| crystal | symmetry | case | functional | remark | result | lab value |
|---|---|---|---|---|---|---|
| LaAgO2 | R-3m, no. 166 | - | DFT (PBE) | - | mean atomic volume 19.8 Å³/atom | - |
| In3GaS4 | I-42m | - | DFT (LDA) | - | mean atomic volume 22.5 Å³/atom | - |
| wurtzite gallium nitride | P63mc, no. 186 | - | PBEsol0 | - | computed lowest direct band-gap energy E_dir 3.407 eV | band gap = 3.39 eV (bulk) |
| Pb2GeSe3 | P-3m1, no. 164 | +0.5% biaxial strain in the (10-10) plane | DFT (PBE) | - | E_strain 0.392 meV atom⁻¹; mean biaxial stress (tension positive) 0.451 GPa | - |
| vanadium (V) | Im-3m, no. 229 | - | revPBE | - | mean density of states in a window of roughly ±0.2 eV centred on EF 1.834 states/eV per atom; mean carrier speed at the Fermi energy 3.782 10⁵ m/s; Drude plasma energy ħω_p averaged over directions 7.822 eV; direction-averaged ρλ 3.602 10⁻¹⁶ Ω m² | plasma energy = 5.16 eV (Drude fit by eye to infrared optical constants) |
| PdCu3 | Pm-3m, no. 221 | on the lattice of PdAu3 | WC | - | mean density of states in a window of roughly ±0.2 eV centred on EF 0.416 states/eV per atom; mean carrier speed at the Fermi energy 6.682 10⁵ m/s | - |
| sphalerite-type cadmium selenide | - | +3% uniaxial strain along [001] | revPBE+D3(BJ) | - | lowest zone-centre optic mode frequency (negative when imaginary) 167.3 1/cm | - |
| Y3AlO6 | R3, no. 146 | - | SevenNet-0 (machine-learned potential) | - | G_VRH 64.85 GPa; Young's modulus (Voigt–Reuss–Hill average) 168.7 GPa; single-crystal elastic constant C11 268.8 GPa; single-crystal elastic constant C12 134.1 GPa; single-crystal elastic constant C13 87.21 GPa; single-crystal elastic constant C33 168.3 GPa | - |
| HgGe2SnTe5 | P3m1, no. 156 | - | DFT (LDA) | doubtful: it includes the strain energy of another functional's geometry | formation energy -0.07 eV/atom | - |
| Cd3PbTe4 | Amm2, no. 38 | - | AM05 | without LO-TO splitting | highest phonon wavenumber at q = 0 (without LO–TO splitting) 141 1/cm | - |
| Hf5Zr5Pt6 | Amm2, no. 38 | +1% biaxial strain in the (001) plane | DFT (PBEsol) | - | mean density of states in a window of roughly ±0.4 eV centred on EF 0.971 states/eV per atom; E_strain 2.549 meV atom⁻¹; mean biaxial stress (tension positive) 2.248 GPa | - |
| ZrTi6N7 | C2/m, no. 12 | -1.5% biaxial strain in the (001) plane | DFT (PBEsol) | - | longest Zr–neighbour distance in the first coordination sphere 2.210 angstrom; strain along the (001) plane normal 0.906 % | - |
| K2TeOF4 | Cmcm | - | SCAN | doubtful: it includes the strain energy of another functional's geometry | formation energy -2.48 eV/atom | - |
| W3Nb | Cmmm, no. 65 | - | MACE-MPA-0 (machine-learned potential) | - | G_VRH 124.8 GPa; Young's modulus (Voigt–Reuss–Hill average) 331.9 GPa; Poisson's ratio from the Hill-averaged bulk and shear moduli 0.330; polycrystalline longitudinal sound velocity 5.507 km s⁻¹; polycrystalline shear wave velocity 2.777 km s⁻¹; Debye temperature derived from elastic moduli 363.9 K | - |
| MgO | Fm-3m | - | HSE06@PBE | - | computed VBM–CBM gap 6.52 eV | band gap = 7.8 eV (rock-salt, approximate) |
| ZnIn2SiO6 | P-6m2 | - | MACE-MPA-0 (machine-learned potential) | - | formation energy -1.82 eV/atom | - |
| HfZrTi2N4 | Pmmm | +1.2% biaxial strain in the (100) plane | DFT (PBEsol) | - | mean atomic volume 10.8 Å³/atom | - |
| Bi2NbS3 | P-3m1, no. 164 | at 1 GPa | DFT (LDA) | - | a-axis length 4.277 angstrom; lattice constant c 7.871 angstrom; theoretical density 8.082 g/cm^3; average nearest-neighbor distance 2.758 angstrom; mean distance between the niobium site and the 6 closest atoms 2.563 angstrom | - |
| BaCaHf2O6 | P4/mmm | on the lattice of BaPbHf2O6 | MS2 | - | me* 0.48 m0 | - |
| LiCoGa2 | Fm-3m, no. 225 | - | SevenNet-0 (machine-learned potential) | - | bulk modulus K 105 GPa | - |
| Y4Sc3InN8 | P2/m, no. 10 | -1% uniaxial strain along [001] | PET-MAD-S 1.6 (machine-learned potential) | - | mean atomic volume 13.1 Å³/atom | - |
| tungsten ditelluride (WTe2) | - | atomically thin sheet, +0.75% biaxial strain in its plane | DFT (LDA) | - | reciprocal of the direction-averaged inverse hole effective mass 0.406 m0 | - |
| TaSiGeC | R3m, no. 160 | - | PET-OMAD-S (machine-learned potential) | without LO-TO splitting | highest phonon wavenumber at q = 0 (without LO–TO splitting) 668 1/cm | - |
| lanthanum copper oxyselenide (LaCuOSe) | P4/nmm, no. 129 | -0.5% biaxial strain in the (110) plane | PET-MAD-S 1.6 (machine-learned potential) | - | mean atomic volume 18.0 Å³/atom | unstrained LaCuOSe (P4/nmm): volume = 18.19 Å³/atom (diffraction) |
| Mg5ZnO6 | Cmmm, no. 65 | +1% biaxial strain in the (001) plane | DFT (PBEsol) | - | mean atomic volume 9.5 Å³/atom | - |
| GeSiO4 | C2221, no. 20 | +1% biaxial strain in the (001) plane | DFT (PBEsol) | - | longest Ge–neighbour distance in the first coordination sphere 1.745 angstrom; strain along the (001) plane normal -0.144 % | - |
| NbRh3 | Pm-3m | - | PET-OMat-S (machine-learned potential) | without LO-TO splitting | highest phonon wavenumber at q = 0 (without LO–TO splitting) 205 1/cm | - |
| TiNbO4 | Cmmm, no. 65 | - | SevenNet-0 (machine-learned potential) | - | mean atomic volume 11.5 Å³/atom | - |
| NbBr4 | C2/m | +1.5% biaxial strain in the (100) plane | PBE0 | - | computed VBM–CBM gap 2.48 eV | - |
| InGaAl2O6 | R3, no. 146 | - | SevenNet-0 (machine-learned potential) | - | bulk modulus K 184 GPa | - |
| Cd2Zn2Se3Te | Cm | -4.5% biaxial strain in the (001) plane, other dimensions held | HSE06@PBE | - | computed lowest direct band-gap energy E_dir 1.180 eV | - |
| TaMoN2 | P-3m1 | +0.8% biaxial strain in the (10-10) plane | DFT (PBEsol) | - | lattice constant c 5.777 angstrom; theoretical density 12.31 g/cm^3; average nearest-neighbor distance 2.189 angstrom; smallest first-neighbour distance of tantalum 2.204 angstrom; longest Ta–neighbour distance in the first coordination sphere 2.207 angstrom; strain along the (10-10) plane normal -0.579 % | - |